Task: estimate the hybrid DFT (HSE06) result for a Mo<sub>Ti</sub> center (13-fold site) in Ti<sub>4</sub>In<sub>2</sub>C in I4<sub>1</sub>/amd (1 out of 16).
Answer: substitutional energy 0.9 eV

Task: estimate the PBEsol+DMFT result for Pd substituting for Li in LiMnBO3 in P-6 (1 in 6) (remark: not the ground state).
Answer: long-time d-shell moment in the paramagnet (maximum over sites) 4.850 μ_B and maximum instantaneous local moment of a d shell 4.865 μ_B

Q: What does hybrid DFT (HSE06) give for the (001) surface plane of TlCl in Fm-3m (d<sub>slab</sub> = 15.8 Å)?
A: The VBM depth below vacuum is 5.9 eV.

Q: What does DFT-PBEsol give for BaSr2TiAl2O9 in P-3m1?
A: The mixing enthalpy with respect to P-3m1 Sr<sub>3</sub>TiAl<sub>2</sub>O<sub>9</sub> and P-3m1 Ba<sub>3</sub>TiAl<sub>2</sub>O<sub>9</sub> is 6.547 meV/atom.

Q: What does MS1 give for the (110) surface of CrPd3Au in C2/c (8.6 Å film) (remark: not the ground state; doubtful: it includes the strain energy of another functional's geometry)?
A: The surface energy per unit area is 1.5 J m⁻².

Q: What does DFT-PBEsol give for B1 SrS?
A: The cell volume per atom is 27 Å3/atom.
In the lab, SrS (Fm-3m) shows a volume of 27.27 Å³/atom (diffraction).

Q: What does DFT (r2SCAN) give for Co<sub>2</sub>Ni<sub>2</sub>InSnSb<sub>2</sub> in Pmm2?
A: The calculated density is 8.762 g/cm³, the average nearest-neighbor distance is 2.546 angstrom, the lattice parameter a is 3.888 angstrom, the b-axis lattice constant is 5.152 angstrom, the length of lattice vector c is 6.739 angstrom and the mean separation ⟨d⟩ between indium and its 6 closest neighbors is 2.607 angstrom.

Task: estimate the DFT-PBEsol result for a (11-20) film of MnCuGa (about 8 Å thick, with Ag for the outermost Cu).
Answer: average nearest-neighbor distance 2.480 angstrom, out-of-plane distance between the outermost atoms 6.885 angstrom and nearest-neighbor distance between a substituted site and the rest of the film 2.550 angstrom